PtMg₂ in C2/c; HSE; volume per atom 17 Å³/atom
SnCdK₂S₄ in I4̄2m; LDA; volume per atom 24 Å³/atom
CaZnPH in R-3m; GGA-PBEsol; volume per atom 16 Å³/atom
SnGeHfO₆ in P312; SOGGA11; volume per atom 11 Å³/atom
LuNaKCsF₆ in I4̄; HISS+SOC; volume per atom 17 Å³/atom
InAg₂Ti in P4mm; PET-OMAD-S (machine-learned potential); volume per atom 18 Å³/atom
ordered Mg₀.₄Cd₀.₆Te in R3m, under biaxial strain of -1% in the (101̄0) plane; PET-OMat-S+D3(BJ) (machine-learned potential); volume per atom 34 Å³/atom
Ba₂BN₂Br in R3̄m; GGA-PBEsol; volume per atom 25 Å³/atom
L12 SnNi₃, under uniaxial strain of +1.6% in the [001] direction; HSE; volume per atom 13 Å³/atom; vs measured: unstrained SnNi3 (Pm-3m): volume = 13.03 Å³/atom (diffraction)
HfV2S2Se4 in P3m1; r2SCAN+rVV10; volume per atom 21 Å³/atom
MgTa2O6 in P42/mnm, -1.6% uniaxial strain along [110]; MACE-MPA-0+D3(BJ) (machine-learned potential); volume per atom 11 Å³/atom; vs measured: unstrained MgTa2O6 (P42/mnm): volume = 11.38 Å³/atom (diffraction)
Ga₆InAs₅Sb₂ in Imm2, at a pressure of 1.5 GPa; PET-OMat-S (machine-learned potential); volume per atom 26 Å³/atom
ordered Ga₀.₅Al₀.₅P₀.₅Sb₀.₅ in P222₁; HSE; volume per atom 25 Å³/atom
titanium digermanide in I4/mmm; LDA; volume per atom 15 Å³/atom; vs measured: TiGe2 (Fddd): volume = 15.97 Å³/atom (diffraction)
SnTe₃ in P4/mmm; GGA-PBEsol; volume per atom 31 Å³/atom
ScBa₂O₃Cl in P4/nmm; MACE-MPA-0 (machine-learned potential); volume per atom 20 Å³/atom
MgCsRbBr₂Cl₂ in I4mm; GGA-PBEsol; volume per atom 31 Å³/atom
Be₂RbBO₃F₂ in R32; mBEEF; volume per atom 13 Å³/atom; vs measured: volume = 12.53 Å³/atom (293 K, diffraction)
NbRb₂SeBr₃Cl₂ in Fmm2; mBEEF; volume per atom 33 Å³/atom
ordered Mg₀.₅Cd₀.₅GeAs₂ in I4̄; LDA; volume per atom 24 Å³/atom
Ca₂TeCl₂ in P3̄m1; r²SCAN; volume per atom 28 Å³/atom
W5Ag in Cmmm; HSE; volume per atom 16 Å³/atom
MgBaS₂O₈ in P3̄m1; HSE; volume per atom 14 Å³/atom
FeInBr₆ in P1̄; GGA-PBEsol; volume per atom 27 Å³/atom